DFT results

| Crystal | Symmetry | System | Method | Remark | Result | lab value |
|---|---|---|---|---|---|---|
| Ba2La2Co4O11 | Pmmm | - | r2SCAN+U | - | bulk modulus B 139 GPa | - |
| scheelite-type BaWO4 | I41/a | carriers: holes | HSE | - | mh* in the lightest direction (HSE06) 4.70 m_e; HSE06 hole effective mass along the heaviest direction 9.23 m_e; assured DOS mass md* for holes from HSE06 4.21 m_e; valence band complexity factor Nv*K* from HSE06 1.1; assured p-type complexity factor at the HSE06 level 1.1; minimum vertical separation between the two highest valence bands near the VBM (HSE06) 0.03 eV | - |
| LaZn3As3 | Pnma, orthorhombic | - | a learned potential, on slabs that it relaxed and DFT didn't | - | Wulff-averaged surface energy from slabs optimized by a machine learning interatomic potential without DFT relaxation 0.76 J/m2; fractional contribution of the dominant facet family to the Wulff surface area, using MLFF-relaxed rather than DFT-relaxed slabs 40 %; equilibrium morphology flatness from MLFF-optimised slabs without DFT re-optimisation 1.22; Wulff shape elongation (MLIP-relaxed slabs, no DFT relaxation) 1.002; sphericity of the equilibrium crystal shape from slabs relaxed with a machine-learning potential rather than DFT 0.89 | - |
| Ag8Hg3Ge4WTe8S8 | P1, triclinic | - | r2SCAN+rVV10 | - | mass per unit volume 6.22 g/cm^3; energy above the lowest-energy combination of other phases 149 meV per atom; E_coh 3.14 eV atom⁻¹ | - |
| CaPt2AlSi | P4/nmm, tetragonal | (100) surface | r²SCAN | - | γ_surf 1.16 J/m2 | - |
| 2H-LiTaS2 | - | - | r²SCAN | - | mass per unit volume 6.68 g/cm^3; energy above the lowest-energy combination of other phases -48 meV per atom; E_coh 5.31 eV atom⁻¹ | - |
| Ti3N | R-3c, rhombohedral | (0001) surface, slab: large | RPBE | - | DFT-RPBE CO adsorption energy -2.963 eV | - |
| PrCuS2 | P2_1/c, monoclinic | - | r²SCAN | - | modulus of elasticity in shear 41 GPa; elastic modulus (E) 105 GPa | - |
| Rh3AuZn4 | Pmmm, orthorhombic | - | r²SCAN | - | mass per unit volume 11.56 g/cm^3; energy above the lowest-energy combination of other phases 7 meV per atom; E_coh 3.64 eV atom⁻¹; electronic density of states at the Fermi level N(EF) 0.29 per eV per atom | - |
| CuPtSbS3 | P212121 | - | derived from a search for surface states (r2SCAN) | - | bulk bandgap retention at the surface with a semilocal functional 100 % | - |
| Ho6Ni2Ga | Immm, orthorhombic | (100) surface, spin-unpolarized | r²SCAN | - | work function 2.90 eV | - |
| BiScSe3 | P2_1/m, monoclinic | - | r2SCAN+rVV10 | - | mean atomic volume 27.4 Å3/atom | - |
| CaGa2S4 | P21/c | - | HSE | - | mean atomic volume 23.0 Å3/atom | volume 22.55 Å³/atom (270 K, diffraction) |
| BaCu2O2 | I4_1/amd, tetragonal | - | r2SCAN+U | - | mass per unit volume 5.99 g/cm^3; energy above the lowest-energy combination of other phases -43 meV per atom | - |
| HfCrGe2 | Pbam | - | r²SCAN | - | E_form -0.40 eV atom⁻¹ | - |
| ZnSb2Te4 | R-3m, rhombohedral | - | the single-layer tool (HSE06, on r2SCAN+rVV10's structure) | - | Eg (HSE06, freestanding monolayer) 0.63 eV | - |
| Sc4CoRu3 | I4/mmm, tetragonal | (213) surface | r²SCAN | - | γ_surf 2.04 J/m2 | - |
| TaCoNi2 | Amm2 | - | r²SCAN | - | bulk modulus B 231 GPa | - |
| KNa2GdBr6 | R3, rhombohedral | - | r²SCAN | - | mean atomic volume 33.5 Å3/atom | - |
| La2MoO5 | P4/m, tetragonal | - | r2SCAN+U | - | net magnetic moment μ 0.00 Bohr magnetons per atom | - |
| ordered TiGe0.5Si1.5 | C222_1, orthorhombic | dilute Co solute | r²SCAN | - | enthalpy of solution of Co 0.69 eV; heat of solution of cobalt at its solubility limit 1.80 eV; volume change per Co solute atom -6.1 Å^3 | - |
| Co7Pt3 | C2/m, monoclinic | (510) surface | r2SCAN+rVV10 | - | work function 5.15 eV | - |
| Zn2InPN4 | Pc, monoclinic | (110) surface | r²SCAN | may be polar | γ_surf 1.42 J/m2 | - |
| PrIrAl4Si2 | P4/mmm, tetragonal | - | r²SCAN | - | E_form -0.67 eV atom⁻¹ | - |
| Fe4Ni | I4/m, tetragonal | - | r²SCAN | - | net magnetic moment μ 2.39 Bohr magnetons per atom | Fe0.8Ni0.2 (alloy): saturation moment per atom 2.22 μB |
| MnZnGe | P4/nmm | (001) surface | r²SCAN | - | γ_surf 0.92 J/m2 | - |
| PtSi64 | R-3m, rhombohedral | iron in an interstitial position | the study of a defect (r2SCAN, against HSE06's band edges) | - | formation energy of the defect with the Fermi level at mid-gap, under growth conditions that favour it 2.07 eV; ΔEf of the interstitial (EF at mid-gap, μ of the pure element) 1.21 eV | - |
| In2SbAs | P-4m2 | (001) surface | r²SCAN | - | γ_surf 0.59 J/m2 | - |
| chalcopyrite AgInSe2 | I-42d | - | r²SCAN | - | net magnetic moment μ 0.00 Bohr magnetons per atom | - |
| CuAlCl4 | P-42c | - | derived from HSE06, and from the study of self-trapping (r2SCAN, with the carrier's self-interaction removed), with any spin-orbit correction | - | calculated bandgap with any SOC correction, minus the depth of the hole polaron level 3.82 eV | - |
| SrNi2Ge2 | I4/mmm, tetragonal | - | r²SCAN | - | mass per unit volume 6.53 g/cm^3; energy above the lowest-energy combination of other phases -16 meV per atom; E_coh 4.28 eV atom⁻¹; electronic density of states at the Fermi level N(EF) 0.59 per eV per atom | - |
| Gd2GeB2O8 | Pbcn, orthorhombic | - | r2SCAN+U, at the ground state's structure | - | estimated energy separation from the Ce³⁺ 5d state to the conduction band minimum 0.31 eV | - |